We ran PBEsol+D3(BJ) on the cubic KBH₄(110) surface in F4̄3m, no. 216 (9.4 Å slab) and found that its E_vac − E_VBM is 6.49 eV.

When the monoclinic Ag₂CO₃(001) surface (14.8 Å slab) is calculated with r2SCAN, the E_vac − E_VBM is 6.48 eV.

When a two-dimensional (2D) nanosheet of ZrS₂ in P6₃/mmc, no. 194 (2 layers thick) is calculated with PBE+D3(BJ), the E_vac − E_VBM is 6.55 eV. In experiments on ZrS2 (P-3m1), the ionisation energy is 6.9 eV (single crystal, (001) face, photoemission threshold).

When a sheet of PbBrI in R3m (1 layer) is calculated with PBE (remark: doubtful), the E_vac − E_VBM is 6.55 eV.